Calculated properties

According to GGA-PBE, trigonal CuGaF₆ [#150] has a volume of 11.4 Å³/atom.
At the r²SCAN level, tetragonal Sr₃Ti₂Nb₄O₁₁ [#123] shows a volume of 13.1 Å³/atom.
At the r²SCAN level, triclinic Bi₂Si₂O₇ [#2] shows a volume of 14.6 Å³/atom.
At the r²SCAN level, RaZn2Si2 [I4/mmm] shows a volume of 21.4 Å³/atom.
At the r²SCAN level, cubic SrCaCdPb [#216] shows a volume of 31.2 Å³/atom.
According to r²SCAN, MgAuIn [P-62m] has a volume of 20.2 Å³/atom.
At the r²SCAN level, LuCu5S4 [P2/c] shows a volume of 16.5 Å³/atom.
At the r²SCAN+rVV10 level, Li2PtO6H6 [P-31m] shows a volume of 6.6 Å³/atom.
Measurements on MgAl2S4 (Pnma) find a volume of 19.10 Å³/atom (diffraction). According to r²SCAN, tetragonal MgAl₂S₄ (magnesium thioaluminate) [#82] has a volume of 22.1 Å³/atom.
At the r²SCAN level, orthorhombic W₂Co₂NiSi [#63] shows a volume of 12.1 Å³/atom.
At the r²SCAN level, Si2B2O7 [C2] shows a volume of 10.9 Å³/atom.
According to r²SCAN+U, hexagonal MnSiF₆ (manganese fluorosilicate) [#176] has a volume of 11.8 Å³/atom.
At the r²SCAN level, monoclinic Li₃B₂O₄F [#4] shows a volume of 9.4 Å³/atom.
According to GGA-PBE, cubic Y₄Ir₃ [#220] has a volume of 22.7 Å³/atom.
According to r²SCAN, hexagonal CeNiZn [#189] has a volume of 18.0 Å³/atom.
According to r²SCAN+rVV10, monoclinic PbGd₂Te₄ [#10] has a volume of 35.9 Å³/atom.
According to GGA-PBE, orthorhombic TiTaOs₂ [#65] has a volume of 15.5 Å³/atom.
At the r²SCAN level, rhombohedral ScHf₂Ta₂N₄ [#166] shows a volume of 12.1 Å³/atom.
At the GGA-PBE level, Zr3Pt4Si4 [Immm] shows a volume of 16.5 Å³/atom.
According to r²SCAN, rhombohedral ScTiC₂ [#166] has a volume of 11.3 Å³/atom.
Experimentally, HoAu4 (I4/m) has a volume of 18.48 Å³/atom (diffraction). At the GGA-PBE level, HoAu4 [Pmm2] shows a volume of 19.5 Å³/atom.
According to HSE, tetragonal K₂Ba₂OTe₂ [#139] has a volume of 34.1 Å³/atom.
At the HSE level, Ba(N3)Cl [P21/m] shows a volume of 19.7 Å³/atom.
In experiments on Li2BaMg2Ge2 (R-3m), the volume is 22.88 Å³/atom (298 K, diffraction). According to GGA-PBE, rhombohedral Li₂BaMg₂Ge₂ [#166] has a volume of 23.1 Å³/atom.